Task: estimate the PBE result for Cd substituting for Sn (site 2 of 2) in Ag3Zn3Sn2 (Pmm2) (1 in 8).
Answer: substitution energy E_sub -0.3 eV

Q: What does r2SCAN give for orthorhombic Ga3AsN2 (010) (Cmc21) (film thickness 8.9 Å)?
A: The electron affinity is 3.9 eV.

Task: estimate the MACE-MPA-0 (machine-learned potential) result for tetragonal TiRuO4 (I41md).
Answer: elastic stiffness coefficient c44 85.99 GPa, ν_VRH 0.346, isotropic aggregate V_P 7.664 km/s, shear sound speed (polycrystalline) 3.723 km/s and Θ_D (elastic) 562.6 K

Task: estimate the PBE result for neutral nickel on the manganese site (Ni_Mn) in tetragonal Li2MnNiO4 (I-4m2) (supercell size: 32 atoms, reference: pure elements).
Answer: ΔE_f 2.4 eV

Task: estimate the PW91 result for a neutral S-on-Pb antisite (site 2 of 3) in Pb5S4Te (C2/m) (30-atom cell).
Answer: calculated maximum gap around the Fermi energy 0.549 eV and calculated energy gap between occupied and unoccupied states 0.549 eV

Q: What does EAM (force field) give for D023 ZrAl3 (100) (film thickness 10.0 Å)?
A: The E_surf is 1.0 J/m2.

Q: What does PET-OMat-S (machine-learned potential) give for monoclinic ScIn2Ga3N6 (Cm)?
A: The V/N is 14 Å³ per atom.

Q: What does TPSS give for a zirconium dopant on a niobium site (Zr_Nb) (8-fold site) in monoclinic Nb2W2Mo (Cm) (16.7% Zr-doped)?
A: The N(E) within ~0.4 eV of E_F is 0.659 states/eV per atom.

Q: What does r2SCAN give for the (100) surface of SrCl2 (Pnnm) (6.6 Å film)?
A: The E_surf is 0.3 J/m2.

Task: estimate the r2SCAN result for tetragonal GdRuPdSi2 (100) (I-4m2) (film thickness 8.2 Å) (remark: doubtful).
Answer: N(E) within ~0.2 eV of E_F 0.528 states/eV per atom

Task: estimate the PBE+D3(BJ) result for Cl substituting for S in 2H-TaS2 (P63/mmc) (6.25% Cl).
Answer: unit-cell parameter a 3.300 Å, c-axis lattice parameter 11.84 Å, average of the 3 shortest interatomic distances from the doping site 2.568 Å and relative change in volume per atom 0.729 %

Task: estimate the r²SCAN+rVV10 result for a two-dimensional structure of rhombohedral GeSb2Te4 (R3m) (1L) (remark: doubtful).
Answer: valence band maximum below the vacuum level 5.2 eV

Task: estimate the PET-MAD-S 1.6 (machine-learned potential) result for a neutral gallium vacancy defect (Vac_Ga) (site 1 of 3) in orthorhombic ordered In0.2Ga0.6Al0.2Sb (Imm2) (supercell size: 30 atoms, reference: pure elements).
Answer: ΔE_f 2.5 eV

Task: estimate the PBE result for a bismuth dopant on a tellurium site (Bi_Te) in a sheet of ZrSeTe (biaxial strain ε_∥ = -2%, Bi doping level 8.33%).
Answer: N(E) within ~0.4 eV of E_F 0.335 states/eV per atom

Q: What does rev-vdW-DF2 give for Ge2TeSe (Pmc21)?
A: The incompressibility is 28 GPa.
Experimentally, Ge2TeSe (alloy, R3m) has a bulk modulus of 43 GPa (synchrotron powder XRD in a diamond anvil cell).

Task: estimate the r2SCAN result for tetragonal Ca3Cu2O4Cl2 (I4/mmm) (remark: doubtful).
Answer: N(E) within ~0.4 eV of E_F 0.141 states/eV per atom

Q: What does PBE give for an aluminum dopant on a silicon site (Al_Si) (next to 2 Si, 4 Ti and 3 Zr) in orthorhombic ordered Zr0.5Ti0.5Si (Pmn21) (1 out of 16) (remark: doubtful: it includes the strain energy of another functional's geometry)?
A: The substitution energy E_sub is 0.7 eV.

Task: estimate the PET-OMat-S+D3(BJ) (machine-learned potential) result for a lithium dopant on a magnesium site (Li_Mg) (next to 1 Se and 3 Te) in orthorhombic Mg3SeTe2 (Imm2) (1 out of 15).
Answer: substitution energy E_sub 0.4 eV

Q: What does MACE-MPA-0 (machine-learned potential) give for orthorhombic Be3ZnO4 (Amm2)?
A: The incompressibility is 158 GPa.

Task: estimate the PBEsol result for a sulfur dopant on a carbon site (S_C) in cubic Ti4C3N (Pm-3m) (1 out of 12) (remark: doubtful).
Answer: substitution energy E_sub 0.1 eV

Task: estimate the LDA result for a neutral molybdenum vacancy defect (Vac_Mo) (site 2 of 2) in hexagonal MoN (P63/mmc) (32-atom supercell, N-rich conditions) (remark: doubtful: it includes the strain energy of another functional's geometry).
Answer: ΔE_f -1.4 eV

Task: estimate the PET-OMAD-S (machine-learned potential) result for hexagonal LaCl3 (P63/m).
Answer: E_f -2.0 eV per atom
Measurements on LaCl3 (P63/m) find a formation enthalpy of -1071 kJ/mol (298 K, evaluated from experimental literature data).

Q: What does PBE+D3(BJ) give for tetragonal BiOCl (P4/nmm)?
A: The static dielectric constant ε_0 is 41.

Task: estimate the PBEsol result for ScBiAl2O6 (R3) (remark: doubtful: it includes the strain energy of another functional's geometry).
Answer: energy of mixing ΔE_mix (reference states: BiAlO3 and ScAlO3, both in space group R3c) 39.58 meV atom⁻¹